[rev-vdW-DF2] NbWTe4 in Cm, isolated sheet, 1L nanosheet: work function Φ = 5.2 eV
[r²SCAN+SOC] HfV3C4 in R-3m, (11-20)-oriented surface, 6.0 Å thick (remark: doubtful: it includes the strain energy of another functional's geometry): surface energy γ = 3.1 J m-2
[PET-MAD-S 1.6 (machine-learned potential)] AgAu7Sn8Sb8 in P1: Hill shear modulus = 21.43 GPa, Young's modulus (Voigt–Reuss–Hill average) = 58.87 GPa, maximum zone-centre vibrational frequency of the computational cell = 170.0 cm⁻¹, νH = 0.374, aggregate compressional wave velocity VP = 3.384 km/s, transverse sound velocity vt of the polycrystalline aggregate = 1.520 km/s
[r²SCAN] TiMoSi in Pnma, (0 0 1)-oriented surface, 16.1 Å thick: average distance from each atom to its closest neighbor = 2.514 angstrom, distance between the top and bottom atomic planes of the slab = 14.39 angstrom, minimum atomic pair distance r_min = 2.457 angstrom
[GGA-PBEsol] enargite-type Cu3SbS4, substitutional germanium impurity at the sulfur site (site 3 of 3), 1/16 substitution: average DOS within approximately ±0.4 eV of the Fermi level = 0.390 states/eV per atom
[r²SCAN] hexagonal zirconium monophosphide: average DOS within approximately ±0.4 eV of the Fermi level = 0.311 states/eV per atom
[r²SCAN] C15 TiCr2, substitutional cobalt impurity at the chromium site, 25% Co-doped: average DOS within approximately ±0.4 eV of the Fermi level = 1.076 states/eV per atom
[HSE12] LaAu3In4 in P4/mmm: average DOS within approximately ±0.4 eV of the Fermi level = 0.342 states/eV per atom
[r²SCAN] TaNb2MoW2 in C2/m: average distance between Mo and its 8 nearest neighbours = 2.784 angstrom, average distance between W and its 8 nearest neighbours = 2.796 angstrom
[GGA-PBEsol] BaPdCuSi in R3m, substitutional silver impurity at the copper site, 25% Ag-doped: average DOS within approximately ±0.4 eV of the Fermi level = 0.489 states/eV per atom
[r²SCAN] MgRu2Sn2 in P4/mbm: average DOS within approximately ±0.2 eV of the Fermi level = 0.364 states/eV per atom
[GGA-PBEsol] In4Hf3O12 in P1: V/N = 12 Å³ per atom
[r²SCAN] AuCuTeSe3 in P21/m, substitutional polonium impurity at the tellurium site, 1/8 substitution: length of lattice vector a = 4.752 angstrom, unit-cell parameter b = 7.525 angstrom, lattice constant c = 8.303 angstrom, mean distance between the dopant and its 3 nearest neighbours = 2.743 angstrom, change in cell volume per atom = 0.331 %
[GGA-PBEsol] Ba2ScZrO6 in Fm-3m, neutral Zr interstitial, 30-atom cell, from the pure elements: defect formation energy = -4.2 eV
[HSE] PdAu4Ag3, (100) surface slab, ~10 Å thick ({110} of the parent tetragonal lattice), outermost Ag replaced by Li: average DOS within approximately ±0.2 eV of the Fermi level = 0.233 states/eV per atom
[GGA-PBEsol] SnGeSiO6 in P312: conduction-band effective mass = 0.25 m_0
[GGA-PBEsol] zircon-type holmium orthovanadate: length of lattice vector a = 7.102 angstrom, lattice constant c = 6.216 angstrom; vs expt.: a = 7.123, c = 6.289 Å (zircon, powder XRD)
[DD-PBE0] alpha-GeTe in R3m, V substituting for Ge, 1 in 16: M_tot per cell = 3 Bohr magnetons, max. atomic spin moment ms = 2.500 Bohr magnetons
[HSE] chalcopyrite cadmium silicon arsenide in I-42d, substitutional lead impurity at the cadmium site, 1/8 substitution: computed HOMO-LUMO gap = 0.000 eV
[rigid-ion Morse (force field)] Mg2ZnO3 in Ama2, (0 1 0)-oriented surface, 11.9 Å thick: surface energy γ = 0.8 J m-2
[r²SCAN] V3CrRu4 in Im-3m (remark: doubtful): V/N = 13 Å³ per atom
[HISS] LaLuAl2O6 in P4/mmm: conduction-band effective mass = 0.45 m_0
[r²SCAN+SOC] CaAuGa in C2/m, (001) surface, 10.7 Å film: work function Φ = 2.9 eV
[SevenNet-0 (machine-learned potential)] uranium oxyselenide in P4/nmm, neutral vacancy on the selenium sublattice, 24-atom host supercell, chemical potentials taken from the elemental phases: defect formation energy = 2.3 eV